Simulation summary

HSE06 hybrid DFT predicts that hexagonal sodium bismuthide (space group P63/mmc) has a computed band gap of 0.00 eV. Experiment gives Na3Bi (6-layer polytype, P63/mmc) a band gap of 0.07 eV (film, 3 layers, 4.5 K, scanning tunnelling spectroscopy).
PET-OMat-S (machine-learned potential) gives a neutral Cr vacancy (VCr) in tetragonal chromium nitride (space group I4/mmm) (32-atom simulation cell, Cr-rich chemical potentials) a formation energy of 0.89 eV.
r2SCAN meta-GGA predicts that tetragonal CaMgHf2P4 (space group P4/mmm) has a lattice constant a of 5.382 Å and a lattice constant c of 5.334 Å.
PBE+D3(BJ) gives a 2D sheet of monoclinic SnNb2S6 (space group C2/m) (1-layer slab) a density of states within about 0.2 eV of the Fermi level of 0.237 states/eV per atom.
rev-vdW-DF2 gives trigonal ordered W0.75Mo0.25SeTe (space group P3m1) a lattice constant a of 3.416 Å and a lattice constant c of 27.20 Å.
HSE06@PBE gives trigonal ordered Ga0.5Al0.5P(11-20) (space group P3m1) (slab thickness = 3.9 Å) an ionization potential of 6.38 eV.
DFT (PBE) predicts that tetragonal MnAu2(001) (space group I4/mmm) (slab thickness = 8.6 Å) has a density of states within about 0.2 eV of the Fermi level of 0.590 states/eV per atom, a spin polarisation near the Fermi level of -37.13 % and a largest spin moment on one atom of 3.952 μB.
PBE+D3(BJ) predicts that a 2D sheet of monoclinic Sb3GaSe2Te4 (space group Cm) (1-layer slab) has a mean distance to the nearest neighbour of 2.857 Å, a height between the outermost atoms of 6.948 Å, a lattice constant a of 4.109 Å and a lattice constant b of 7.098 Å.